{"compound": "Mn2AlB2 MAB phase", "space_group": "Cmmm", "observed": "ordered moment 0.71 μB (for Mn, at 1.6 K, by neutron diffraction)", "method": "HSE06", "near-Fermi-level density of states (DOS, window half-width ≈ 0.4 eV) [states/eV per atom]": 0.124, "spin polarization near EF [%]": 68.58, "maximum local spin moment [Bohr magnetons]": 0.621}
{"compound": "tetragonal Ca2PdAu", "space_group": "P4/mmm", "system": "V(Au)[0] defect, 32-atom supercell", "method": "HSE12", "near-Fermi-level density of states (DOS, window half-width ≈ 0.4 eV) [states/eV per atom]": 0.351}
{"compound": "(010)-oriented monoclinic Ge3SiC surface", "space_group": "Cm", "system": "t_film = 3.7 Å", "method": "MACE-MPA-0 (machine-learned potential)", "surface energy [J/m2]": 0.61}
{"compound": "monoclinic MgAl2Nb6C3", "space_group": "Cm", "method": "r2SCAN", "near-Fermi-level density of states (DOS, window half-width ≈ 0.4 eV) [states/eV per atom]": 0.362, "G_VRH [GPa]": 108.9, "E_VRH [GPa]": 268.4, "MgNb2C–AlNb2C mixing energy (R3m endmembers as reference) [meV atom⁻¹]": -1.975, "Poisson's ratio (Voigt–Reuss–Hill average)": 0.233, "speed of sound (longitudinal, polycrystalline) [km/s]": 7.088}